Computed values

Task: estimate the r²SCAN result for thulium gallium antimonide (Tm6GaSb2) (space group P-62m) (face: (0 0 1)).
Answer: relative area of the {0001} form in the equilibrium morphology 5 %

Task: estimate the r²SCAN result for a (001) slab of Pt2TlIn intermetallic (space group Pmmn) (slab: large).
Answer: r2SCAN-calculated hydrogen adsorption energy ΔE_H -0.49 eV

Task: estimate the HSE06, with the vacuum from r2SCAN+rVV10 result for a (110) slab of SbO(AsO4) (space group C2/c).
Answer: E_vac − E_CBM (HSE06, most stable face) 7.54 eV

Task: estimate the r²SCAN result for bismuth magnesium selenide (Bi2MgSe4) (space group P4122).
Answer: bulk modulus B0 44 GPa

Q: What does r2SCAN+rVV10 give for ZnInSbTe (space group Pmn21)?
A: The bulk modulus B0 is 47 GPa.

Task: estimate the r²SCAN result for a (20-21) slab of Pd3Au8In intermetallic (space group P3m1).
Answer: surface energy γ 0.98 J/m^2

Q: What does r²SCAN give for CaAl4O7 (space group Cmcm)?
A: The cell volume per atom is 9.3 Å³/atom.
In experiments on CaAl4O7 (C2/c), the volume is 12.43 Å³/atom (diffraction).

Q: What does r²SCAN give for Ti2VPbSnC2 (space group P3m1) (remark: the magnetic order is undecided)?
A: The net spin moment is 0.05 μ_B/atom.

Q: What does r²SCAN give for barium copper oxide (BaCu2O4) (space group I41/a)?
A: The density is 5.87 g/cm³, the signed distance to the hull of all other phases (positive above) is 42 meV per atom and the cohesive energy of the solid is 4.43 eV/atom.

Task: estimate the r2SCAN+rVV10 result for the NaLi3B4C4(0001) surface (space group P-3m1).
Answer: vacuum work function 3.13 eV

Q: What does r²SCAN give for magnesium iron molybdenum nitride (Mg2FeMoN4) (space group Pc)?
A: The density is 4.26 g/cm³, the signed distance to the hull of all other phases (positive above) is 120 meV per atom and the cohesive energy of the solid is 4.80 eV/atom.

Q: What does HSE06+D3 give for cesium lithium gallium arsenide (Cs2LiGaAs2) (space group P-4m2)?
A: The net spin moment is 0.00 μ_B/atom.

Q: What does r²SCAN give for B-type promethia?
A: The cell volume per atom is 15.3 Å³/atom.

Q: What does r²SCAN give for potassium niobium oxide (KNb2O5) (space group C2/m)?
A: The cell volume per atom is 13.4 Å³/atom.

Task: estimate the r2SCAN+rVV10 result for potassium zinc telluride (K2Zn13Te14) (space group P-4m2).
Answer: density 5.41 g/cm³, signed distance to the hull of all other phases (positive above) 27 meV per atom and cohesive energy of the solid 2.62 eV/atom

Task: estimate the r2SCAN+U result for MnInF3 (space group Pm-3m).
Answer: site magnetic moment (max.) 4.25 μ_B, μ_0M_s 0.00 T and energy of the lowest non-ferromagnetic order relative to the ferromagnetic state -26 meV per magnetic atom